When Rb2MgMnF6 (Fm-3m) (antiferromagnetic order between adjacent (111) planes) is calculated with PBEsol, the largest single-site spin moment (m_max) is 4.550 μ_B and the energy difference ΔE with respect to the ferromagnetically initialised state is -1.53 meV per Mn atom.

When Li3UO4 (I4/mmm) is calculated with HSE06, the largest single-site spin moment (m_max) is 1.076 μ_B.

When ordered Ba0.5Sr0.5FeO3 (P4/mmm) (120° magnetic spiral) is calculated with WC, the largest single-site spin moment (m_max) is 2.728 μ_B.

When RuCoO3 (R-3) is calculated with PBEsol, the largest single-site spin moment (m_max) is 0.716 μ_B.

We ran r²SCAN on Sr2CuF6 (Cmce) and found that its largest single-site spin moment (m_max) is 0.749 μ_B.

When Gd2TcGa (P63cm) is calculated with PBE+U, the largest single-site spin moment (m_max) is 6.990 μ_B.

We ran r²SCAN on BeMn3Te4 (P-4m2) (with the lattice vectors of BeZn3Te4) and found that its largest single-site spin moment (m_max) is 4.426 μ_B, its mean density of states in a window of roughly ±0.2 eV centred on E_F is 0.082 states/eV per atom and its spin polarisation of the electronic states near the Fermi level is -66.27 %.

We ran HSE06 on Rb2KCrI6 (P-3m1) and found that its largest single-site spin moment (m_max) is 3.234 μ_B.

We ran LDA (VWN) on Ru2Ir9Co (P4/mmm) ((001) plane strained biaxially by +2.4%) (remark: doubtful) and found that its largest single-site spin moment (m_max) is 0.365 μ_B.

When CuMnO2 (P-1) ((001) plane strained biaxially by -1%) is calculated with LDA, the largest single-site spin moment (m_max) is 3.739 μ_B. Experimentally, unstrained CuMnO2 (triclinic, magnetically ordered, P-1) has an ordered moment of 3.05 μB (powder, for Mn, earlier neutron diffraction).

We ran HSE06+D3(BJ) on FeBr4 (I-42m) and found that its largest single-site spin moment (m_max) is 3.789 μ_B.

When GdNbO4 (I41/a) (+2.4% biaxial strain in the (001) plane, other dimensions held) is calculated with r²SCAN, the largest single-site spin moment (m_max) is 6.753 μ_B.

We ran PBEsol on Ca3MgFe2O9 (P-3m1) and found that its largest single-site spin moment (m_max) is 2.212 μ_B.

When Ag2Mn2TiSe6 (P-31m) is calculated with HSE06, the largest single-site spin moment (m_max) is 4.142 μ_B.

When FePO4 (I41/a) (pressurized to 6 GPa) is calculated with PBEsol+SOC, the largest single-site spin moment (m_max) is 4.028 μ_B and the largest single-atom μ_orb (magnitude) is 0.022 μ_B. Experimentally, FePO4 (Pnma) has an ordered moment of 4.15 μB (for Fe, at 2 K, by neutron diffraction, on a powder).

We ran LDA+U on eriochalcite (H4CuO2Cl2) and found that its largest single-site spin moment (m_max) is 0.623 μ_B.